We ran r2SCAN+D4 on LaZrIr (P4/nmm, no. 129) and found that its energy of formation is -0.74 eV/atom.

We ran r²SCAN on Y3CuSiSe7 (P63, no. 173) and found that its energy of formation is -1.53 eV/atom.

When Ir2Ge3 (R-3c, no. 167) is calculated with r²SCAN, the energy of formation is -0.24 eV/atom.

We ran r2SCAN+rVV10 on MgIn2S4 (Imma) and found that its energy of formation is -1.05 eV/atom.

When B2 TiCo (Pm-3m, no. 221) (nonmagnetic calculation) is calculated with r²SCAN, the energy of formation is -0.25 eV/atom. Experimentally, TiCo (Pm-3m) has a formation enthalpy of -82.6 kJ/mol, or -0.428 eV/atom (298 K, direct synthesis calorimetry).

When Ni7Cu2 (I4/mmm) is calculated with r²SCAN, the energy of formation is 0.01 eV/atom.

When Fe2Co2Al (R-3m) is calculated with r²SCAN, the energy of formation is -0.28 eV/atom.

We ran r²SCAN on CaScPd2 (P4/mmm, no. 123) and found that its energy of formation is -0.81 eV/atom.

We ran rev-vdW-DF2 on CaGaSn (P63/mmc) and found that its energy of formation is -0.56 eV/atom.

We ran r²SCAN on Ca2PtO4 (I4/mmm) and found that its energy of formation is -2.01 eV/atom.

We ran r²SCAN on CsMo6Se7 (R-3, no. 148) and found that its energy of formation is -0.75 eV/atom.

When fluorite-type AuIn2 is calculated with r²SCAN, the energy of formation is -0.31 eV/atom. When it is measured, the formation enthalpy is -18 kcal/mol (298.15 K).

When CoIn3 (P42/mnm, no. 136) is calculated with r²SCAN, the energy of formation is -0.01 eV/atom.

When LaPdSn (P-62m) is calculated with r2SCAN+rVV10, the energy of formation is -1.00 eV/atom.

We ran HSE06 on ordered Mg0.5Hg0.5S (P-4m2, no. 115) and found that its energy of formation is -0.91 eV/atom.

When Rb2PuSe3 (C2/m, no. 12) is calculated with r2SCAN+rVV10, the energy of formation is -1.58 eV/atom.

We ran r2SCAN+rVV10 on LuP3O9 (Cc) and found that its energy of formation is -2.73 eV/atom.

When Mn3Ta2O8 (I41/a, no. 88) is calculated with r2SCAN+U, the energy of formation is -2.68 eV/atom.

When zinc-blende BeS (F-43m, no. 216) is calculated with r²SCAN, the energy of formation is -1.22 eV/atom. In the lab, BeS (F-43m) shows a formation enthalpy of -233 kJ/mol (298 K, thermochemical tables).

When Sr8Sc4Ga4O19 (Cm, no. 8) is calculated with r²SCAN, the energy of formation is -3.02 eV/atom.

We ran HSE06 on La3WO7 (Cmcm) and found that its energy of formation is -3.15 eV/atom.

We ran r²SCAN on Ruddlesden–Popper Sr3Rh2O7 and found that its energy of formation is -2.06 eV/atom.

When HgC4F6 (P-1, no. 2) is calculated with rev-vdW-DF2, the energy of formation is -0.82 eV/atom.

When skutterudite Co2Ge3S3 is calculated with r²SCAN, the energy of formation is -0.41 eV/atom.